Simulation summary

Compound, Space group, System, experimental value, Theory, E_f [eV/atom]
CsAg₂VO₄, I4̄2m, -, -, r2SCAN+rVV10, -1.66
BiScO3, R-3, -, -, r2SCAN meta-GGA, -2.50
GeRuO₃, R3̄, NM calculation, -, r2SCAN+U+rVV10, -1.18
Ag₂CdSiO₄, Pc, -, -, r2SCAN+rVV10, -1.51
SrCa3Se4, Cmmm, -, -, r2SCAN+rVV10, -2.34
Sn₂TeBr₂, R3̄m, -, -, HSE06+D3, -0.56
Mg₃Hf₅O₁₃, P1, -, -, r2SCAN meta-GGA, -3.49
Ti₂Mo₃S, P4/nmm, -, -, rev-vdW-DF2, -0.54
Sm₂Zr₂O₅S₂, I4/mmm, -, -, r2SCAN meta-GGA, -3.37
Cu₂CoGe, Pmmn, -, -, r2SCAN meta-GGA, 0.09
Zr₅Al₁₃Ge₂, Immm, -, -, r2SCAN meta-GGA, -0.51
YAlO₃ (yttrium orthoaluminate), Pnma, -, "formation enthalpy = -1813.4 kJ/mol, or -3.7589 eV/atom (perovskite, 298 K)", r2SCAN meta-GGA, -3.65
(NH₄)₂C₂O₄·H₂O, Pba2, -, -, r2SCAN+rVV10, -0.86
SnSe (tin selenide), Cmcm, -, "formation enthalpy = -94.5 kJ/mol (β, 298 K)", HSE06+D3, -0.49
Er₃O₃SeCl, P4/nmm, -, -, vdW-DF-cx, -3.25
LaNiRu, Imma, -, -, r2SCAN meta-GGA, -0.24
MnSnO₄, Cmmm, -, -, r2SCAN+U, -1.85
MgSi₂B₁₂, C2/m, -, -, r2SCAN meta-GGA, -0.13
MgNiO3, R-3, -, -, r2SCAN+U, -1.66
Mg₃(PO₄)₂ (magnesium phosphate), P2₁/c, -, "Mg3(PO4)2 (farringtonite, P21/c): formation enthalpy = -3780.7 kJ/mol, or -3.0141 eV/atom (298 K)", r2SCAN meta-GGA, -2.82
ordered Hf₀.₅Ti₀.₅O₂, C2/c, -, "HfTiO4 (orthorhombic alpha-PbO2 type, disordered, Pbcn): formation enthalpy = -2034 kJ/mol (powder, 298 K, oxide-melt solution calorimetry with tabulated oxide enthalpies)", r2SCAN meta-GGA, -3.53
Bi3Fe5O12, Ia-3d, -, -, r2SCAN+U, -1.57
PdTi₁₆V₇O₄₀, P1̄, -, -, HSE06 hybrid DFT, -2.97
TaGaAs, C2/m, -, -, r2SCAN meta-GGA, -0.30
AcNbO₄, Pnma, -, -, r2SCAN+rVV10, -3.45
Ti₂AlC, R3̄m, -, -, r2SCAN meta-GGA, -0.76
Ta₃TcS₆, P6₃/mcm, NM calculation, -, r2SCAN meta-GGA, -0.94
TaC (tantalum carbide), P6₃/mmc, -, TaC (Fm-3m): formation enthalpy = -34.6 kcal/mol (298 K), r2SCAN meta-GGA, -0.68
GdLuO₃, Pnma, -, -, r2SCAN meta-GGA, -3.75
TlTa₇Mo₂N₁₀, P6̄m2, -, -, r2SCAN+rVV10, -1.10
CsTlTe, Pnma, -, -, r2SCAN meta-GGA, -0.86
Hf₃TaWSi₃N, P6₃22, -, -, r2SCAN meta-GGA, -1.00